At the HSE06 hybrid DFT level, Cs4RbCuO2S (space group P4/mmm, No. 123) shows a calculated band gap of 2.14 eV. According to HSE06 hybrid DFT, ordered In0.25Ga0.25Al0.5N (space group C2/m, No. 12) has a calculated band gap of 3.45 eV. According to r2SCAN meta-GGA, Ti3Mo2Co (space group P4/mmm, No. 123) has a magnetic moment of 0.03 μB per atom. According to r2SCAN+rVV10, CdSnGeO4 (space group Pmc21, No. 26) has a volume of 12.9 Å³ per atom. At the optPBE-vdW level, LaIrGe (space group P-6m2, No. 187) shows a density of states within about 0.2 eV of the Fermi level of 1.002 states/eV per atom and a mean Fermi velocity of 3.027 10⁵ m/s. According to optB88-vdW, MnFeInGa (space group Pmmm, No. 47) (biaxial ε_∥ = -2%, (010) plane) has a volume of 14.6 Å³ per atom. At the HSE06 hybrid DFT level, WTiSi3C5 (space group P3m1, No. 156) (-0.8% uniaxial deformation along [11-20]) (remark: doubtful: the cells may differ in a second way, such as a distortion that only some of them made, so their differences needn't come from the stated change) shows a density of states within about 0.2 eV of the Fermi level of 0.145 states/eV per atom, an energy relative to the unstrained cell of -2.111 meV/atom and a uniaxial stress, positive in tension of -1.161 GPa. According to r2SCAN meta-GGA, ordered Ta0.5Nb0.5W (space group P2/m, No. 10) has an electron-phonon coupling constant λ of 0.440 and an electrons' mean free path at 300 K of 10.26 nm. At the MACE-MPA-0+D3(BJ) (machine-learned potential) level, MgGeO3 ilmenite (biaxial ε_∥ = +3%, (10-10) plane) shows a lowest optical phonon at the zone centre (negative if imaginary) of 176.0 cm⁻¹. At the PET-MAD-S 1.6 (machine-learned potential) level, Pb3Sn2S3Se2 (space group R3m, No. 160) shows an elastic constant C44 of 39.29 GPa, a Poisson's ratio (Hill average) of 0.293, a longitudinal speed of sound in a polycrystal of 3.545 km/s, a transverse speed of sound in a polycrystal of 1.919 km/s and an elastic Debye temperature of 212.4 K. At the CAM-B3LYP+SOC level, Sb2O5 (space group Fdd2, No. 43) shows a calculated smallest direct gap of 5.809 eV. According to r2SCAN meta-GGA, TaMoIr2 (space group Cmmm, No. 65) has a formation energy of -0.49 eV per atom. According to PET-OMat-S (machine-learned potential), ordered CaIn0.5Ga0.5N (space group P4mm, No. 99) (P = 9 GPa) has a lowest optical phonon at the zone centre (negative if imaginary) of 119.4 cm⁻¹. According to PET-OMat-S (machine-learned potential), ordered In0.5Ga0.5As (space group R3m, No. 160) (remark: without LO-TO splitting) has a highest zone-center phonon of 242 cm⁻¹. At the r2SCAN meta-GGA level, Sr6SnPbNF (space group F-43m, No. 216) (remark: doubtful: the gap is so narrow that the bands may be inverted) shows an electron effective mass of 0.05 electron masses. As measured, Mn3Sn (P63/mmc) has a volume of 15.77 Å³/atom (diffraction). According to HSE06 hybrid DFT, hexagonal Mn3Sn has a volume of 18.4 Å³ per atom. According to HSE06 hybrid DFT, CoRh2Zn (space group P4/mmm, No. 123) has a density of states within about 0.2 eV of the Fermi level of 0.291 states/eV per atom, a spin polarisation near the Fermi level of -48.73 % and a largest spin moment on one atom of 2.471 μB. At the HSE06 hybrid DFT level, AgCuF6 (space group P312) (+2.4% shear strain between [11-20] and [1-100]) (remark: without LO-TO splitting) shows a highest zone-center phonon of 528 cm⁻¹. According to HSE06+BSE, Ra2SrHf2O7 (space group I4/mmm, No. 139) has a binding energy of the lowest direct exciton of 0.537 eV, an energy of the lowest bright exciton of 4.769 eV and a refractive index at 589 nm with excitons of 2.136. According to r2SCAN meta-GGA, Al2CO (space group I-42d) (+2% uniaxial strain along [100]) has a volume of 11.2 Å³ per atom. According to r2SCAN0, Ba2Bi2O2S3 (space group C2/m) (-2.25% biaxial strain in the (100) plane) has a calculated band gap of 3.19 eV. According to r2SCAN meta-GGA, ordered Hf0.5Zr1.5Cu (space group P4mm, No. 99) has a lowest optical phonon at the zone centre (negative if imaginary) of 68.16 cm⁻¹. According to HSE06 hybrid DFT, AgMgCuSe2 (space group P2/c, No. 13) (remark: doubtful: it includes the strain energy of another functional's geometry) has a formation energy of -0.62 eV per atom. According to HSE06 hybrid DFT, Ba3Al4O9 (space group R-3m) has a calculated smallest direct gap of 5.713 eV. At the r2SCAN meta-GGA level, Mg2AlSn (space group I4/mmm, No. 139) shows a lattice constant a of 4.376 Å, a lattice constant c of 8.733 Å, a density of 3.858 g/cm³ and a mean distance to the nearest neighbour of 3.091 Å. At the HSE06 hybrid DFT level, In2C3N6 (space group R32, No. 155) shows a calculated band gap of 3.12 eV. At the GGA-PBEsol level, Y3RuZn2 (space group P4/mmm, No. 123) shows a lowest optical phonon at the zone centre (negative if imaginary) of 74.34 cm⁻¹, a resistivity from phonons at 300 K (in the basal plane) of 33.18 μΩ cm, a resistivity from phonons at 300 K (along c) of 42.27 μΩ cm, an electron-phonon coupling constant λ of 0.578 and an electrons' mean free path at 300 K of 3.861 nm. At the r2SCAN meta-GGA level, BaCu (space group P63/mmc, No. 194) shows a formation energy of -0.04 eV per atom. At the r2SCAN meta-GGA level, YLaSi2 (space group Pmc21, No. 26) (using the CaLaSi2 cell parameters) shows a density of states within about 0.2 eV of the Fermi level of 0.625 states/eV per atom. At the r2SCAN+D3(BJ)-ATM level, ZnGeO3 (space group Amm2, No. 38) (+2.4% uniaxial deformation along [010]) shows an energy relative to the unstrained cell of 5.267 meV/atom and a uniaxial stress, positive in tension of 5.059 GPa. According to AM05, KBrF6 (space group R-3m) (remark: doubtful: it includes the strain energy of another functional's geometry) has a formation energy of -1.48 eV per atom. At the HSE06 hybrid DFT level, PbGe3C2 (space group P3m1, No. 156) (P = 5 GPa) shows a lowest optical phonon at the zone centre (negative if imaginary) of 58.38 cm⁻¹.